Calculated properties

Q: What does DFT-LDA give for cubic perovskite CsCdF3 (Pm-3m) (+1% biaxial strain in the (111) plane)?
A: The E_strained − E_unstrained is 1.073 meV/atom and the mean biaxial stress (tension positive) is 0.986 GPa.

Task: estimate the HSE06@PBE result for a sheet of In4TeSeS2 (remark: doubtful).
Answer: electron affinity (EA) 4.03 eV

Task: estimate the HSE06@PBE result for Cd4SSe2Te (Pm) (+0.75% [010] uniaxial strain).
Answer: calculated bandgap 0.98 eV

Task: estimate the PET-MAD-S 1.6 (machine-learned potential) result for HfN (P63/mmc) (-1% biaxial strain in the (0001) plane).
Answer: lowest Γ-point phonon frequency excluding acoustic modes (imaginary reported as negative) 135.9 cm⁻¹

Q: What does GGA-PBE give for a sheet of VZrSe4 (+2.4% biaxial strain in its plane)?
A: The density of states within about 0.2 eV of the Fermi energy is 0.571 states/eV per atom, the spin polarisation near the Fermi level is 86.31 %, the highest spin moment of any atom is 1.245 μ_B, the E_strained − E_unstrained is 9.080 meV/atom and the mean normal membrane stress (tension positive) is 1.577 N/m.

Task: estimate the MACE-MPA-0 (machine-learned potential) result for TiGe2O6 (C2).
Answer: V/N 16.3 Å3/atom

Task: estimate the GGA-PBEsol result for wurtzite Si0.5Ge0.5 (+3.6% biaxial (0001) strain at constant perpendicular cell length) (remark: without LO-TO splitting).
Answer: maximum zone-center phonon frequency (no LO-TO splitting) 380 cm⁻¹
In the lab, Si0.5Ge0.5 (diamond-type random alloy, Fd-3m) shows a highest zone-centre phonon of 490 cm⁻¹ (film, 300 K, Raman scattering).

Q: What does GGA-PBEsol give for Ga4Al4P7Sb (Pm) (with the lattice vectors of Ga4Al4As7Sb)?
A: The average nearest-neighbour interatomic distance is 2.450 Å and the average distance from the P site to its 4 nearest neighbors is 2.462 Å.

Q: What does GGA-PBEsol give for β-silicon nitride (P6_3/m) (at 16 GPa)?
A: The a is 7.472 Å, the unit-cell parameter c is 2.859 Å, the density is 3.370 g/cm^3, the average nearest-neighbour interatomic distance is 1.704 Å, the minimum first-shell coordination distance d_min of Si is 1.701 Å and the maximum first-shell Si–neighbour separation r_max is 1.711 Å.
Measurements on Si3N4 (β, hexagonal, P63/m) at ambient pressure find a = 7.604, c = 2.908 Å and a density of 3.19 g/cm³ (theoretical density).

Q: What does GGA-PBEsol give for Ta3SbSe16I2 (F222)?
A: The formation enthalpy is -0.38 eV atom⁻¹.

Q: What does revPBE give for La2PdNiGa4 (Amm2)?
A: The V/N is 21.5 Å3/atom.

Task: estimate the r2SCAN meta-GGA result for Sr2RuO2S2 (Imm2) ((001) biaxial strain, ε = -1%).
Answer: V/N 18.1 Å3/atom

Task: estimate the GGA-PBE result for ordered Sn0.25Si0.25Ge0.5 (I-42d) (+1% [001] uniaxial strain) (remark: without LO-TO splitting).
Answer: maximum zone-center phonon frequency (no LO-TO splitting) 369 cm⁻¹

Q: What does PBE+U give for V2SeO4F2 (Imma)?
A: The formation enthalpy is -2.30 eV atom⁻¹.

Q: What does GGA-PBEsol give for monoclinic GaAlO3 (-3% biaxial (001) strain at constant perpendicular cell length)?
A: The effective mass of electrons is 0.33 m₀.

Task: estimate the GGA-PBEsol result for GaAl2N3 (Cm) (+0.75% biaxial strain in the (010) plane).
Answer: maximum first-shell Al–neighbour separation r_max 1.917 Å and perpendicular strain ε_⊥ along the (010) normal -0.456 %